Calculated properties

La₂FeTl₁₀ (I4/mmm, No. 139)
functional: DFT (PBE)
volume: 32.1 Å³/atom

TiBrCl (P4/nmm, No. 129)
functional: DFT (PBE)
magnetic moment: 0.67 μB/atom

Mg3H4O5 (P-3m1)
functional: rev-vdW-DF2
elastic constant C33: 76.78 GPa
elastic constant C44: 21.86 GPa
Poisson's ratio (Hill average): 0.222

MoFeB₂ (I4₁md, No. 109)
functional: DFT (PBEsol)
remark: doubtful: it includes the strain energy of another functional's geometry
formation energy: -0.46 eV/atom

YSc2Al2N5 (R3m)
functional: MACE-MPA-0 (machine-learned potential)
bulk modulus: 203 GPa

SnGePbSiO₈ (Imm2, No. 44)
functional: DFT (r2SCAN)
formation energy: -1.74 eV/atom

ordered Ba₁.₅Sr₀.₅OCl₂ (Cm, No. 8)
functional: MACE-MPA-0 (machine-learned potential)
volume: 29.6 Å³/atom

Ba₂Bi₂O₅ (P2₁/c, No. 14)
functional: DFT (PBE)
lattice constant a: 7.570 Å
lattice constant b: 7.496 Å
lattice constant c: 6.379 Å
density: 7.223 g/cm³
mean distance to the nearest neighbour: 2.234 Å
β of the conventional cell: 101.1 °
lab value: a = 7.341, b = 7.579, c = 6.072 Å (synchrotron X-ray and neutron powder diffraction, on the paper's own axes)

delta-Pd₂Al₃ (P-3m1, No. 164), ε_biax = +1.5% in the (11-20) plane
functional: PET-OMat-S (machine-learned potential)
energy relative to the unstrained cell: 4.873 meV/atom
mean in-plane stress, positive in tension: 3.141 GPa

ScN (P6₃mc, No. 186), lattice fixed to that of GaN
functional: DFT-LDA
elastic constant C11: 354.4 GPa
elastic constant C12: 314.4 GPa
elastic constant C13: 330.0 GPa
elastic constant C33: 259.7 GPa
elastic constant C44: 30.03 GPa

Cd4S3Te (Cm)
functional: DFT (PBEsol)
lattice constant a: 15.62 Å
lattice constant b: 4.237 Å
lattice constant c: 7.303 Å
density: 5.232 g/cm³
mean distance to the nearest neighbour: 2.557 Å
β of the conventional cell: 117.8 °

NbAlN₂ (P-3m1, No. 164), ε_biax = -1.2% in the (0001) plane
functional: DFT (PBE)
remark: without LO-TO splitting
highest zone-center phonon: 704 cm-1